| formula | space group | measured | functional | result |
|---|---|---|---|---|
| La₁₀OSe₁₄ | I4₁/acd | a = 15.888, c = 21.014 Å (153 K, diffraction) | optB88-vdW | cell length a 15.979 Å; lattice constant c 21.135 Å |
| ilmenite NiTiO3 | R-3 | - | revTPSS | calculated energy band gap 1.62 eV |